DFT results

| Compound | Space group | System | Functional | Remark | Result | measured |
|---|---|---|---|---|---|---|
| Ho5GaS4 | I4/m, no. 87 | - | r2SCAN | - | density 7.90 g/cc; energy relative to the most stable decomposition products -4 meV per atom; total DOS at the Fermi energy 0.27 per eV per atom | - |
| Mg6Al7(0001) slab | R-3m, no. 166 | - | r2SCAN | - | E_surf 0.8 J m⁻² | - |
| BaAg2Sb2 | P4/nmm, no. 129 | - | r2SCAN+rVV10 | - | density 7.39 g/cc; energy relative to the most stable decomposition products 6 meV per atom; atomisation energy per atom 3.41 eV atom⁻¹; total DOS at the Fermi energy 0.33 per eV per atom | - |
| Lu3AlO6 | R-3 | (21-31) surface | r2SCAN | - | E_surf 1.4 J m⁻² | - |
| Ca3MoO6(11-20) slab | R-3, no. 148 | another cut | r2SCAN | may be polar | E_surf 1.8 J m⁻² | - |
| LiV3O8 (lithium trivanadate) | P21/m, no. 11 | - | HSE06 | - | total magnetic moment per atom 0.0 μB per atom | - |
| La23RhAl72 | P-6m2, no. 187 | - | PBEsol | - | cell volume per atom 21 A^3/atom | - |
| Mn4Co3(10-11) slab | R-3, no. 148 | - | r2SCAN | - | E_surf 2.5 J m⁻² | - |
| Y12Bi3NbO28 | C2/m, no. 12 | - | r2SCANh | - | cell volume per atom 14 A^3/atom | - |
| ScInTe3 | Cmc21, no. 36 | temperature: 300, doping: 20 | r2SCAN | - | N_v*K* for electrons (n = 10²⁰ cm⁻³, T = 300 K) 4.1; n-type power factor anisotropy at room temperature (best-axis peak over worst-axis value at the same doping) 369.2; complexity factor N_v*K* at a hole doping level of 10²⁰ cm⁻³ and T = 300 K 1.0; p-type power factor anisotropy at room temperature (best-axis peak over worst-axis value at the same doping) 1.9 | - |
| SrZr2O5(100) slab | Pnma, no. 62 | - | r2SCAN | - | E_surf 0.9 J m⁻² | - |
| FeCo3Al2(110) slab | P4/mmm, no. 123 | - | RPBE | on (110), next to Al, Co and Fe | E_ads(dissociated N2, adjacent fragments, RPBE) -0.09 eV | - |
| Pd8ZnSb2 | Immm, no. 71 | - | r2SCAN | - | density 10.74 g/cc; energy relative to the most stable decomposition products 18 meV per atom; atomisation energy per atom 3.99 eV atom⁻¹; total DOS at the Fermi energy 0.28 per eV per atom | - |
| MoCoB | Pnma, no. 62 | compare: mixture | PBEsol | - | PBEsol equilibrium volume 9.96 A^3/atom; PBEsol formation energy -0.513 eV atom⁻¹ | volume = 10.26 Å³/atom (diffraction) |
| Sr5Sn2Bi | I4/mcm, no. 140 | - | r2SCAN | - | density 4.87 g/cc; energy relative to the most stable decomposition products -4 meV per atom; atomisation energy per atom 3.10 eV atom⁻¹; total DOS at the Fermi energy 0.06 per eV per atom | - |
| Co3O2F4 | P21/c, no. 14 | start: r²SCAN | DFT (r2SCAN) | - | r2SCAN mean-field band gap underlying one-shot GW 0.44 eV | - |